Calculated properties

Ag6AlIn (R-3), lead on the indium site, substituted fraction x = 1/4 | r2SCAN | a: 7.746 angstrom | length of lattice vector c: 8.520 angstrom | doped-site bond distance d_avg, averaged over the 12 nearest neighbours: 3.049 angstrom | relative change in mean atomic volume: 1.070 %
AgRbS3 (C2/c), (001)-oriented surface, slab thickness = 14.0 Å | r2SCAN | VBM depth below vacuum: 4.7 eV
SiU (Pnma), (010)-oriented surface, slab thickness = 5.2 Å | PBEsol | near-Fermi-level density of states (DOS, window half-width ≈ 0.2 eV): 2.024 states/eV per atom | near-EF spin polarization: 31.85 %
La3N6W2 (I4/mmm), neutral lanthanum interstitial, supercell of 33 atoms | r2SCAN+SOC | near-Fermi-level density of states (DOS, window half-width ≈ 0.4 eV): 0.307 states/eV per atom
LaInO3 (P21/m), neutral La vacancy, 30-atom cell, from the pure elements | MACE-MPA-0 (machine-learned potential) | energy of formation: 12.1 eV
Cu2Se3Si (Imm2), neutral selenium-on-copper antisite, supercell of 30 atoms | r2SCAN | mean outward NN displacement Δr around the defect: 0.342 angstrom | largest atomic shift in the host crystal: 0.893 angstrom
STeW (Pmma), sheet, 1 layer thick | r2SCAN+D3(BJ) | calculated direct gap Eg,dir: 1.372 eV
KNaO (P3m1) | B3PW91 (remark: doubtful: the cell and its end members may not have kept one structure) | energy of mixing ΔE_mix (reference states: Na2O and K2O, both in space group P-3m1): 1.829 meV atom⁻¹
Cl6CsPbTl (P312), (11-20)-oriented surface, slab thickness = 14.4 Å | r2SCAN | mean nearest-neighbour distance: 2.690 angstrom | slab thickness between the outermost nuclei: 12.97 angstrom | separation of the closest pair of atoms: 2.420 angstrom
Ga2Rh2Y (P4/nmm), (100)-oriented surface, slab thickness = 8.4 Å | BLYP (remark: doubtful: it includes the strain energy of another functional's geometry) | surface energy per unit area: 0.8 J m⁻²
ilmenite-type O3SnZn (R-3), copper on the tin site, substituted fraction x = 1/8 | r2SCAN0 (remark: doubtful) | calculated largest energy gap near the Fermi level: 2.350 eV; vs measured: undoped O3SnZn (R-3): optical gap 3.7 eV (at an unstated temperature, by optical absorption)
Al2As3Ga2P (Amm2) | DD-RSH-CAM | calculated largest energy gap near the Fermi level: 2.078 eV | calculated electronic gap between occupied and empty levels: 2.078 eV
GaNiSc2 (P4/mmm), (110)-oriented surface, slab thickness = 9.1 Å | r2SCAN+rVV10 | workfunction: 3.9 eV
MgRh2Zn2 (P4/mbm), (100)-oriented surface, slab thickness = 13.8 Å | PET-OMat-S (machine-learned potential) | surface energy per unit area: 1.4 J m⁻²
ClGdH2O2 (P2_1/m), neutral chlorine monovacancy, supercell of 24 atoms | MS0 | M_tot per cell: 27 μ_B | maximum local spin moment: 6.784 μ_B
InGa3N4 (Pmm2) | B1WC | calculated largest energy gap near the Fermi level: 1.988 eV | calculated electronic gap between occupied and empty levels: 1.988 eV; vs measured: In0.25Ga0.75N (alloy, wurtzite, P63mc): band gap 2.71 eV (film, spectroscopic ellipsometry)